formula  space group  system  expt.  method  remark  CBM depth below vacuum [eV]
MgZn2O3  Imm2  (010) surface, 19.6 Å film  -  HSE06@PBE  -  4.46
rutile GeO2 (100) surface  No. 136  8.8 Å film  -  TPSS  -  5.94
B4 MgSe (11-20) surface  -  8.4 Å film  -  PW91  -  3.48
TiO2 (001) surface  No. 62  18.1 Å film  TiO2 (rutile, P42/mnm): electron affinity 4 eV (single crystal, derived from Au barrier height, assuming effective mass 9 m0, Au Schottky barrier)  r2SCAN meta-GGA  -  3.82
α-Ga2O3  R-3c  (0001) surface, 9.0 Å film  Ga2O3 (C2/m): electron affinity 4 eV  HSE06@PBE  -  3.61
Cd2HgS2Te  P3m1  (11-20) surface, 8.6 Å film  -  PW91  -  4.31
CdCl2  No. 115  free-standing 2D crystal, 4 layers  -  r2SCAN+D3(BJ)  -  4.54
ZnTe  F-43m  (110) surface, 10.9 Å film  ZnTe (F-43m): electron affinity 3.5 eV (approximate value)  HSE06@PBE  -  3.28
β-GaSe  -  free-standing 2D crystal, 3 layers  GaSe (phase not stated): electron affinity 3.35 eV  r2SCAN meta-GGA  -  3.69
AlInS3 (10-10) surface  No. 194  13.5 Å film  -  HSE06@PBE  -  4.34
InSb3Se3Te3  -  free-standing 2D crystal  -  HSE06@PBE  doubtful  4.67
Ge2SiN4 (010) surface  No. 11  6.1 Å film  -  DFT-LDA  -  5.03
theta-Al2O3 (110) surface  -  5.7 Å film  Al2O3 (amorphous): electron affinity 3 eV  DFT-LDA  -  3.72
SnBiSbTe4  -  sheet  -  HSE06@PBE  -  4.23
AgCuF4  P21/c  sheet, 1 layer  -  MS2  -  7.05
Al3PAs2 (11-20) surface  No. 156  6.0 Å film  -  r2SCAN meta-GGA  -  4.99
AlGa4P5 (100) surface  No. 44  3.9 Å film  -  DFT (PBE)  -  3.69
Al2Ga3P5 (11-20) surface  No. 160  3.9 Å film  -  WC  -  3.62
LiNbO3-type TaLiO3 (11-20) surface  -  7.7 Å film  -  rVV10  -  4.04
AlInCdO4 (11-20) surface  No. 160  6.7 Å film  -  DFT (PBE)  -  4.82
GaAl2P2N  Imm2  (100) surface, 7.2 Å film  -  DFT (PBEsol)  -  4.58
Pb3SnO4  No. 107  free-standing 2D crystal, 3 layers  -  rVV10  doubtful  2.34
2H-WS2  -  free-standing 2D crystal, 3 layers  WS2 (R3m): electron affinity 3.62 eV (film, 1 layer, inverse photoemission with UPS)  r2SCAN+rVV10  -  4.08
TlInS2-II  R-3m  (11-20) surface, 3.8 Å film  -  DFT (PBEsol)  -  4.18